Calculated properties

With MACE-MPA-0 (machine-learned potential), we obtain for KCu3MnS4 in P-43m an average volume per atom of 21.2 Å3/atom.

With MACE-MPA-0+D3(BJ) (machine-learned potential), we obtain for monoclinic ordered MgBr0.5Cl1.5 in Cm an average volume per atom of 23.3 Å3/atom.

With DFT-PBE, we obtain for trigonal Zn3Si2GeN6 in P31m (+1.6% uniaxial strain along [11-20]) an average volume per atom of 11.2 Å3/atom.

Calculations on tetragonal MgTa2O6 in P42/mnm (-1.6% uniaxial strain along [001]) with SevenNet-0 (machine-learned potential) yield an average volume per atom of 11.7 Å3/atom. Measurements on unstrained MgTa2O6 (P42/mnm) find a volume of 11.38 Å³/atom (diffraction).

With MACE-MPA-0 (machine-learned potential), we obtain for BaSrRu2O6 in Amm2 (+3% uniaxial strain along [100]) an average volume per atom of 13.3 Å3/atom.

Calculations on rhombohedral Nb3Mo3CoAg in R3 (-0.75% biaxial strain in the (0001) plane) with DFT-PBE yield an average volume per atom of 16.1 Å3/atom.

Calculations on SC16 GaAs (-3% biaxial strain in the (111) plane) with DFT (LDA) yield an average volume per atom of 19.6 Å3/atom. In experiments on unstrained GaAs (F-43m), the volume is 22.59 Å³/atom (diffraction).

Calculations on orthorhombic FeRh4Ge3 in Pbam with DFT-PBE yield an average volume per atom of 14.2 Å3/atom.

With DFT-r2SCAN, we obtain for trigonal InAlPAs in P3m1 an average volume per atom of 24.2 Å3/atom.

With PET-OMat-S (machine-learned potential), we obtain for BaZn2Sn2 in P4/nmm (+1% biaxial strain in the (001) plane) an average volume per atom of 26.7 Å3/atom. As measured, unstrained BaZn2Sn2 (P4/nmm) has a volume of 24.92 Å³/atom (diffraction).

With DFT-PBE, we obtain for tetragonal Pt2Cu2Al in I4/mmm an average volume per atom of 13.8 Å3/atom.

Calculations on orthorhombic VNbO4 in Cmmm (+1% biaxial strain in the (010) plane) with DFT-PBEsol yield an average volume per atom of 10.9 Å3/atom.

With SevenNet-0 (machine-learned potential), we obtain for orthorhombic AuPb2Ge2 in Aea2 an average volume per atom of 24.9 Å3/atom.

With rev-vdW-DF2, we obtain for ScBN2 in P3m1 an average volume per atom of 9.3 Å3/atom.

Calculations on hexagonal WNb2CN2 in P-6m2 with MACE-MPA-0 (machine-learned potential) yield an average volume per atom of 10.7 Å3/atom.

With PET-OMat-S (machine-learned potential), we obtain for trigonal BaSr2S3 in P-3m1 an average volume per atom of 29.7 Å3/atom.

Calculations on ScAlO3 in P63/mmc with MACE-MPA-0+D3(BJ) (machine-learned potential) yield an average volume per atom of 10.4 Å3/atom. Experiment gives ScAlO3 (Pnma) a volume of 9.30 Å³/atom (293 K, diffraction).

With MACE-MPA-0 (machine-learned potential), we obtain for MgCdCo2O4 in Pm an average volume per atom of 13.3 Å3/atom.

With DFT-PBEsol, we obtain for Ca2CoAg in P4/mmm (+1% biaxial strain in the (001) plane) an average volume per atom of 21.5 Å3/atom.

Calculations on monoclinic ordered Sn0.25Si0.75O2 in C2 (-2.4% biaxial strain in the (001) plane) with DFT-PBEsol yield an average volume per atom of 14.9 Å3/atom.

Calculations on hcp Ru in P63/mmc (-2.4% biaxial strain in the (10-10) plane) with GFN1-xTB (tight binding) yield an average volume per atom of 13.6 Å3/atom. Experimentally, unstrained Ru (P63/mmc) has a volume of 13.55 Å³/atom (diffraction).

With DFT-PBEsol, we obtain for cubic SrZrO3 in Pm-3m an average volume per atom of 14.0 Å3/atom. Experiment gives SrZrO3 (Pnma) a volume of 13.79 Å³/atom (diffraction).

With optB88-vdW, we obtain for trigonal VMo2S3Se3 in P3m1 an average volume per atom of 19.7 Å3/atom.

With DFT-PBE, we obtain for orthorhombic In2GaAs3 in Imm2 an average volume per atom of 27.6 Å3/atom.